the iron oxide FeO4 in I-42m, no. 121 was studied in PET-OMat-S+D3(BJ) (machine-learned potential), where its shear modulus (Hill average) equals 10.81 GPa, its Young's modulus (Hill average) equals 22.75 GPa, its elastic constant C11 equals 27.24 GPa, its elastic constant C12 equals 12.61 GPa, its elastic constant C13 equals -15.59 GPa and its elastic constant C33 equals 58.86 GPa.

Within r2SCAN, Ga2PAs in Cm, no. 8 (+2% biaxial strain in the (010) plane) is found to have a computed band gap of 1.2 eV. Measurements on unstrained Ga2PAs (alloy, F-43m) find a band gap of 2.0 eV (300 K).

intermetallic WNi4Pd2Zn in P-4m2, no. 115 was studied in MACE-MPA-0 (machine-learned potential), where its bulk modulus equals 180 GPa.

intermetallic PuCo3 in R-3m, no. 166 (+0.5% biaxial strain in the (0001) plane) was studied in PET-OMat-S (machine-learned potential), where its volume equals 14 Å³/atom.